Computed values

According to revPBE+D3, GeO$_4$Sn (space group No. 109) (+3% (001) biaxial strain) has an energy relative to the unstrained structure of 14.96 meV/atom and a direction-averaged in-plane stress σ$_{ip}$ (positive for tension) of 6.522 GPa. According to optB88-vdW, CoIrRuW (space group No. 47) (uniaxial [100] strain of +0.75%) has a lowest zone-centre optic mode frequency (negative when imaginary) of 85.03 1/cm. According to DFT (PBEsol), SnCdGe2P4 (space group Cm) has an enthalpy of formation of 0.2 eV per atom. According to Stillinger-Weber (force field), Cd$_3$Hg$_5$S$_8$ (space group No. 156) has a single-crystal elastic constant C44 of 26.77 GPa. According to GFN1-xTB (tight binding), R8 elemental silicon (space group No. 148) has a V/N of 20 Å3/atom. When Si (Fd-3m) is measured, the volume is 20.02 Å³/atom (298 K, diffraction). At the DFT (PBE) level, Hf$_3$O$_8$Si (space group No. 10) shows an avg. NN distance at the Hf site (6 neighbors) of 2.090 angstrom. At the mBJ level, HfO$_8$TiZr$_2$ (space group No. 121) (uniaxial [100] strain of -1.5%) shows a theoretical smallest direct gap of 4.540 eV. According to DFT-LDA, MoTa (space group No. 65) (shear strain of +3.6% between the [100] and [010] directions) has an average DOS within approximately ±0.2 eV of the Fermi level of 0.635 states/eV per atom, an average v$_F$ of 7.277 10⁵ m/s, an energy relative to the unstrained structure of 3.717 meV/atom and a shearing stress of 2.113 GPa. At the GFN1-xTB (tight binding) level, GeSi (space group No. 11) (-1.2% (001) biaxial strain) shows an energy relative to the unstrained structure of 3.190 meV/atom and a direction-averaged in-plane stress σ$_{ip}$ (positive for tension) of -1.849 GPa. According to PET-MAD-S 1.6 (machine-learned potential), wurtzite carborundum has a V/N of 10 Å3/atom. Measurements on SiC (P63mc) find a volume of 10.34 Å³/atom (diffraction). At the SevenNet-l3i5 (machine-learned potential) level, lutetium orthoniobate (LuNbO$_4$) (space group No. 4) shows a compression modulus of 176 GPa. According to PBE+D3, face-centered cubic gold has an average DOS within approximately ±0.2 eV of the Fermi level of 0.283 states/eV per atom, an average v$_F$ of 13.46 10⁵ m/s, an isotropic shear modulus μ (Hill approximation) of 17.55 GPa, a Hill-averaged Young's modulus of 50.71 GPa, a single-crystal elastic constant C11 of 163.4 GPa and a single-crystal elastic constant C12 of 148.7 GPa. In experiments on it, the shear modulus is 28 GPa (hard), the Young's modulus is 80 GPa, the C11 is 186 GPa (fcc) and the C12 is 157 GPa (fcc, single crystal, 298 K). According to r2SCAN+rVV10, Sb$_4$Sn$_3$ (space group No. 176) has a V/N of 29 Å3/atom. At the r2SCAN meta-GGA level, an isolated sheet of gallium monotelluride (GaTe) (in-plane ε$_{xx}$ = ε$_{yy}$ = +3%) shows an ionization potential of 5.4 eV. According to DFT (PBE), an isolated sheet of aluminium nitride (AlN) has an orientationally averaged effective hole mass (harmonic average) of 1.501 m₀. According to DFT (PBEsol), TaW (space group Cmmm) (+3% uniaxial strain along [010], other dimensions held) has an average DOS within approximately ±0.2 eV of the Fermi level of 0.761 states/eV per atom and an average v$_F$ of 6.303 10⁵ m/s. At the DFT (PBEsol) level, GaAlAsSb (space group R3m) shows a theoretical bandgap energy of 0.4 eV. According to DFT (PBE), CGeSi$_2$ (space group No. 115) (uniaxial [100] strain of -1%) has a V/N of 15 Å3/atom. At the DFT (PBE) level, Co$_9$NbTa$_2$ (space group No. 123) (P = 5 GPa) shows an average DOS within approximately ±0.4 eV of the Fermi level of 1.052 states/eV per atom. At the DFT (PBE) level, Co$_2$Ni$_2$RuSi$_{10}$ (space group No. 166) ((0001) in-plane biaxial strain of +2%, no out-of-plane cell relaxation) shows a theoretical bandgap energy of 0.0 eV. According to DFT (PBEsol), NiPdPtRu (space group No. 47) (shear strain of +4.5% between the [001] and [010] directions) has a theoretical bandgap energy of 0.0 eV. At the DFT (PBE) level, Cl$_6$Cs$_2$LiSc (space group No. 225) (P = 4 GPa) shows a V/N of 25 Å3/atom. In the lab, Cl6Cs2LiSc (R-3m) at ambient pressure shows a volume of 27.66 Å³/atom (diffraction). At the PET-OMAD-S (machine-learned potential) level, rock salt lanthanum monophosphide (space group No. 225) (+1.5% (001) biaxial strain) shows a lowest zone-centre optic mode frequency (negative when imaginary) of 124.8 1/cm. At the rev-vdW-DF2 level, BrCa$_2$Cl$_5$K$_2$ (space group No. 65) shows an electron band mass of 0.44 m₀. According to HSE06 hybrid DFT, lead nickel tungstate (Pb$_2$NiWO$_6$) (space group No. 225) (uniaxial [001] strain of -2%) has a total magnetic moment per atom of 0.2 μB/atom. At the DFT (PBEsol) level, InSn (space group No. 194) (+0.5% (11-20) biaxial strain) shows an energy relative to the unstrained structure of 0.180 meV/atom and a direction-averaged in-plane stress σ$_{ip}$ (positive for tension) of 0.183 GPa. According to DFT (PBEsol), MoSi$_4$Ti (space group No. 22) (uniaxial [100] strain of +1%) has a V/N of 14 Å3/atom. According to r2SCAN meta-GGA, CdHg$_3$O$_6$Zn$_2$ (space group No. 156) (P = 9 GPa) has a unit-cell edge length a of 3.274 angstrom, a c-axis length of 18.19 angstrom, a volumetric mass density of 9.253 g/cm³, a mean nearest-neighbour distance of 2.019 angstrom, a shortest bond length from Hg to its first coordination sphere of 2.112 angstrom and a maximum distance from Hg to its first-shell neighbors of 2.246 angstrom. According to PBE+U, Li$_3$Ni$_2$O$_6$Sb (space group No. 12) has a maximum atom-resolved spin moment of 1.770 μB. Experiment gives it an ordered moment of 1.62 μB (for Ni, at a low temperature, by neutron diffraction, on a powder). According to PET-OMat-S (machine-learned potential), Al$_2$Ga$_2$N$_3$Sb (space group No. 156) has an isotropic shear modulus μ (Hill approximation) of 43.14 GPa, a Hill-averaged Young's modulus of 112.8 GPa, a single-crystal elastic constant C11 of 217.2 GPa, a single-crystal elastic constant C12 of 87.25 GPa, a single-crystal elastic constant C13 of 29.66 GPa and a single-crystal elastic constant C33 of 173.5 GPa. According to DFT (PBEsol), MnGa4 (space group Im-3m) (+2.4% biaxial strain in the (001) plane) has a volumetric mass density of 6.325 g/cm³, a mean nearest-neighbour distance of 2.424 angstrom, a shortest bond length from Mn to its first coordination sphere of 2.424 angstrom, a maximum distance from Mn to its first-shell neighbors of 2.424 angstrom and a strain perpendicular to the (001) plane of -1.427 %. At the PET-OMat-S+D3(BJ) (machine-learned potential) level, NbP$_2$Ta (space group No. 7) (+1% (001) biaxial strain) shows a lowest zone-centre optic mode frequency (negative when imaginary) of 130.5 1/cm.